Simulation summary

[r²SCAN] ScVMo2 (space group P2/m): volume = 16.1 Å3/atom
[PBE] TiNb₄C₂N₃ (space group R3̄m, #166), at 7.5 gigapascals: volume = 10.5 Å3/atom
[PBEsol] RuFeCTe (space group Pmn21): volume = 14.7 Å3/atom
[rigid-ion Morse (force field)] dicalcium silicate (Ca₂SiO₄) (space group P2₁/c, #14), -4.5% [100] uniaxial strain: volume = 13.6 Å3/atom [experiment: unstrained Ca2SiO4 (P21/c): volume = 12.38 Å³/atom (diffraction)]
[r²SCAN] Co3NiSi4 (space group R3), at 3 GPa: volume = 10.5 Å3/atom
[PBE] HfTi₃N₄ (space group C2/m, #12): volume = 10.2 Å3/atom
[PBEsol] 8H-silicon carbide, +3% (0001) biaxial strain: volume = 10.9 Å3/atom [experiment: unstrained SiC (8-layer polytype, P63mc): volume = 10.34 Å³/atom (diffraction)]
[PBEsol] Cu₂ZnSnS₃Se (space group P1, #1), +2.4% [010] uniaxial strain: volume = 20.3 Å3/atom
[EAM (force field)] AuAg₃ (space group Cmmm, #65), +3% [001] uniaxial strain: volume = 17.0 Å3/atom
[MACE-MPA-0 (machine-learned potential)] strontium hafnate (SrHfO₃) (space group Cmcm, #63), -0.5% [100] uniaxial strain: volume = 13.9 Å3/atom
[LDA] macedonite (lead titanate), -1.6% (110) biaxial strain: volume = 11.9 Å3/atom [experiment: unstrained PbTiO3 (P4mm): volume = 12.66 Å³/atom (90 K, diffraction)]
[PET-OMat-S (machine-learned potential)] FeCoNi (space group I4mm, #107): volume = 11.3 Å3/atom